LaNiRhGaSb (P4/nmm)
functional: r2SCAN
unscreened Drude plasma frequency ħω_p: 3.47 eV
minimum unscreened plasma energy over polarizations: 2.60 eV
lowest-energy plasmon: 13.89 eV
α<sub>s</sub> (opaque sample): 45 %
luminous transmittance of a 10 nm thick film: 32 %
energy width ΔE of the hyperbolic window: 0.00 eV

Mg1 Se1 (I4/m, no. 87)
functional: r²SCAN+rVV10
formation energy: -1.34 eV per atom
experiment: Mg1 Se1 (Fm-3m): formation enthalpy = -293 kJ/mol, or -1.52 eV/atom (powder, tabulated experimental enthalpy)

Ac2 Ce1 Cs3 Te6 (C2/m, no. 12)
functional: r²SCAN+rVV10 shifted to the HSE06 gap
calculated absorption onset relative to the band gap: 1.30 eV
E<sub>onset</sub> (direct absorption, α = 10/μm): 4.10 eV
linear absorption coefficient (direct transitions, 589 nm): 0.00 per μm
ideal solar cell efficiency for a 0.5 μm thick absorber with direct absorption only: 1.2 %

K3 Pa1 Te6 Y2 (C2/m, no. 12)
functional: r²SCAN+rVV10
site-projected magnetic moment of Y: 0.06 Bohr magnetons
site-projected magnetic moment of Pa: 1.46 Bohr magnetons

Ac3 Cs3 Pu1 S8 (R-3m, no. 166)
functional: r²SCAN+rVV10
magnetic polarization J: 0.087 T

Ge1 O6 S2 (P2<sub>1</sub>/c, no. 14)
functional: r²SCAN shifted to the HSE06 gap
E<sub>onset</sub> (direct absorption, α = 1/μm): 5.32 eV
calculated absorption onset relative to the band gap: 0.25 eV
E<sub>onset</sub> (direct absorption, α = 10/μm): 6.81 eV
linear absorption coefficient (direct transitions, 589 nm): 0.00 per μm
ideal solar cell efficiency for a 0.5 μm thick absorber with direct absorption only: 0.0 %

Cu2 In3 Sr1 (P6/mmm, no. 191)
functional: r2SCAN
V/N: 22.0 Å³ per atom

Ge2 La1 Pd1 Rh1 (P4/nmm, no. 129)
functional: r2SCAN
absorptive part of the interband relative permittivity at 3 eV: 8.8
absorptive part of the interband relative permittivity at 5 eV: 7.7